DFT results

ZrNbZn [I4mm]
functional: r2SCAN+SOC
volume: 18 Å³ per atom

AgLaMg4 [P4/mmm, No. 123]
functional: HSE06
volume: 24 Å³ per atom

Ca2SiGeO6 [Fm-3m, No. 225]
functional: PBEsol
hole mass (harmonic mean over directions): 0.881 m_e
shear modulus (Hill average): 141.8 GPa
Young's modulus (Hill average): 347.5 GPa
elastic constant C11: 359.8 GPa
elastic constant C12: 136.6 GPa

Hf2GeSb3 [P-4m2, No. 115]
functional: PBEsol
resistivity at 300 K: 32 μΩ cm

MgHe2TiF6 [Fm-3m, No. 225]
functional: LDA
shear modulus (Hill average): 47.01 GPa
Young's modulus (Hill average): 120.9 GPa
elastic constant C11: 230.4 GPa
elastic constant C12: 25.59 GPa
elastic constant C44: 26.22 GPa

Zn2AgCuTi8 [I4/mmm, No. 139]
functional: r2SCAN
computed band gap: 0.0 eV

3R-copper aluminum oxide
functional: PBEsol+DMFT
computed band gap: 4.0 eV

WMoS2Se2 [Cm, No. 8]
functional: optB88-vdW
computed band gap: 0.9 eV
expt.: WMoS2Se2 (alloy, P63/mmc): optical gap = 1.74 eV (nanostructure, UV-Vis absorbance)

Y4NbV3Si4 [I-42m]
functional: PBEsol+DMFT
largest lasting moment of a d shell in the paramagnet: 0.334 μB
largest instantaneous moment of a d shell: 1.930 μB
mass enhancement of the quasiparticles: 1.120

ZrP2O6F2 [P-3m1, No. 164], under biaxial strain of +2% in the (0001) plane
functional: r2SCAN+D3(BJ)
computed smallest direct gap: 4.564 eV

Ta2Mo3 [I4/mmm], on the lattice of W2Mo3
functional: r2SCAN+D3(BJ)+SOC
density of states within about 0.2 eV of the Fermi level: 0.492 states/eV per atom

BiLi2CsBr6 [R-3, No. 148], under biaxial strain of -0.5% in the (10-10) plane
functional: r2SCAN
lowest optical phonon at the zone centre (negative if imaginary): 30.73 cm⁻¹
mean electronic relative permittivity: 3.045
long-wavelength refractive index (mean over directions): 1.745

Cs2NaIrCl6 [Fm-3m], +0.8% uniaxial strain along [110]
functional: r2SCAN
static dielectric constant: 6

PtNiF6 [R-3, No. 148]
functional: SevenNet-l3i5 (machine-learned potential)
remark: without LO-TO splitting
highest zone-center phonon frequency: 553 cm⁻¹

Pt5PdCo2 [I4/mmm, No. 139], +2.4% [001] uniaxial strain
functional: PBEsol+DMFT
largest lasting moment of a d shell in the paramagnet: 1.764 μB
largest instantaneous moment of a d shell: 1.978 μB
mass enhancement of the quasiparticles: 3.832

L21 AlCu2Ti, under biaxial strain of +1.6% in the (001) plane
functional: EAM (force field)
energy relative to the unstrained cell: -0.639 meV/atom
mean in-plane stress, positive in tension: -0.285 GPa

Y3ScAl4Ge4 [Cm]
functional: PBEsol
computed band gap: 0.0 eV

VNb5CN5 [P3m1, No. 156]
functional: PBEsol
volume: 10 Å³ per atom

PdCo3Ni2 [P-6m2, No. 187], under biaxial strain of -1% in the (11-20) plane
functional: HSE06
remark: doubtful: the run may have ended in a false, metastable or unconverged electronic or spin state
density of states within about 0.2 eV of the Fermi level: 0.258 states/eV per atom
spin polarisation near the Fermi level: -12.33 %
largest spin moment on one atom: 2.332 μB
energy relative to the unstrained cell: -140.2 meV/atom
mean in-plane stress, positive in tension: -5.136 GPa

W3Ta2CN4 [P-6m2, No. 187], using the Ta2Nb3CN4 cell parameters
functional: PBEsol
density of states within about 0.2 eV of the Fermi level: 0.419 states/eV per atom

V5Ir [Cmmm]
functional: PBEsol
lowest optical phonon at the zone centre (negative if imaginary): 177.6 cm⁻¹

Mo3Nb2HfN6 [P312, No. 149]
functional: LDA
formation energy: -1.2 eV per atom

IrNaRb2Cl6 [Fm-3m, No. 225]
functional: vdW-DF3-opt2
computed band gap: 1.4 eV

W2VTi [F-43m, No. 216]
functional: HSEsol
volume: 15 Å³ per atom

RuMo2Nb3 [P4/mmm, No. 123]
functional: PET-OMAD-S (machine-learned potential)
lowest optical phonon at the zone centre (negative if imaginary): 85.73 cm⁻¹

PtSi2 [Pnnm, No. 58]
functional: r2SCAN
density of states within about 0.2 eV of the Fermi level: 0.312 states/eV per atom

TiZr2MoN4 [P3m1]
functional: vdW-DF-cx
remark: doubtful: it includes the strain energy of another functional's geometry
formation energy: -1.5 eV per atom

Ag3CuNi [Cm, No. 8]
functional: OFR2
density of states within about 0.2 eV of the Fermi level: 0.432 states/eV per atom

GaZnScHf [I-4m2, No. 119], using the HfTiZnGa cell parameters
functional: HSE06
remark: without LO-TO splitting
highest zone-center phonon frequency: 281 cm⁻¹

ZnWN2 [P63/mmc], -1.5% biaxial strain in the (10-10) plane
functional: MN12-SX
computed smallest direct gap: 2.460 eV

CdRb2Cl2Br2 [I4/mmm, No. 139]
functional: r2SCAN
volume: 33 Å³ per atom

Sr2GeO4 [I4/mmm], -1% biaxial strain in the (001) plane
functional: PBEsol
energy relative to the unstrained cell: 2.109 meV/atom
mean in-plane stress, positive in tension: -2.430 GPa